Calculated properties

[DFT (PBE)] TiSiC2 in P63mc, +0.8% biaxial strain in the (11-20) plane (remark: doubtful: the k-points may have missed a band edge, or a crossing of bands): mean electron effective mass = 0.72 electron masses
[optB88-vdW] HfSTe in P-6m2: density of states within about 0.2 eV of the Fermi level = 0.477 states/eV per atom
[DFT (PBE)] InSb-I: volume = 36.5 Å³ per atom [measured: volume 33.85 Å³/atom (diffraction)]
[DFT (PBEsol)] KCa4AsO3 in P-6m2, -3% isotropic strain within the (10-10) plane: mean electron effective mass = 0.38 electron masses
[rev-vdW-DF2] MoAg in Pmma: formation energy = 0.50 eV per atom
[PBE+U] GdCu3S3 in R-3: lattice constant a = 6.736 Å, lattice constant c = 19.34 Å
[r2SCAN+rVV10] Rb2NiTe2 in Immm, under +3% shear between [100] and [010]: energy relative to the unstrained cell = 1.902 meV/atom, shear stress = 0.612 GPa
[DFT (PBEsol)] ScInYGaN4 in P2/m, -0.8% uniaxial strain along [100]: longest distance from In to its first shell of neighbours = 2.432 Å, mean transverse strain = 0.177 %
[GFN1-xTB (tight binding)] Ti in P6/mmm, at 4 GPa (remark: without LO-TO splitting): highest zone-center phonon frequency = 294 cm⁻¹
[SevenNet-0 (machine-learned potential)] fluorite-type CoSi2 in Fm-3m, +3% isotropic strain within the (001) plane: volume = 13.0 Å³ per atom [measured: unstrained CoSi2 (Fm-3m): volume 12.87 Å³/atom (diffraction)]
[MACE-MPA-0 (machine-learned potential)] AlSi2S6 in C222 (remark: doubtful: it relaxed to a cell whose proportions differ from the given one's by over 8%; without LO-TO splitting): highest zone-center phonon frequency = 518 cm⁻¹
[TPSS] SnReTe4 in P3m1: density of states within about 0.2 eV of the Fermi level = 0.830 states/eV per atom
[BLYP] Ni2NH in P-4m2, under an applied pressure of 16 GPa: mean Fermi velocity = 1.733 10⁵ m/s
[PBE+D3(BJ)] BaPbO2 in R-3m: elastic constant C44 = 7.26 GPa, Poisson's ratio (Hill average) = 0.349, longitudinal speed of sound in a polycrystal = 3.127 km/s, transverse speed of sound in a polycrystal = 1.507 km/s, elastic Debye temperature = 171.7 K
[DFT (PBE)] CuZr in Cmcm, +3% uniaxial strain along [001], other dimensions held: density of states within about 0.2 eV of the Fermi level = 0.996 states/eV per atom, mean Fermi velocity = 2.285 10⁵ m/s
[MS2] Li6NBr3 in Fm-3m (remark: doubtful: it includes the strain energy of another functional's geometry): energy relative to the I4/m structure = 32.81 meV/atom
[PET-OMat-S (machine-learned potential)] YSc4GaN6 in Cm: formation energy = -1.54 eV per atom
[DFT-LDA] YNbO4 in P-4m2 (remark: doubtful): mean electron effective mass = 0.62 electron masses
[PET-OMAD-S+D3(BJ) (machine-learned potential)] H in Cmmm (remark: doubtful: it relaxed to a cell whose proportions differ from the given one's by over 8%): volume = 14.3 Å³ per atom
[MACE-MPA-0 (machine-learned potential)] Mg2TiGeO6 in R3 (remark: without LO-TO splitting): highest zone-center phonon frequency = 684 cm⁻¹
[PW91] AgRu3Si2 in P6/mmm: net magnetic moment = 0.35 μB per atom
[PBE+SOC] C in Fd-3m: volume = 5.8 Å³ per atom [measured: volume 5.67 Å³/atom (283 K, diffraction)]
[DFT (PBE)] ordered W0.75Mo0.25O3 in P4, -0.75% isotropic strain within the (001) plane: volume = 14.1 Å³ per atom
[DFT-LDA] ordered Ge0.75Si0.25O2 in Cc: formation energy = -2.24 eV per atom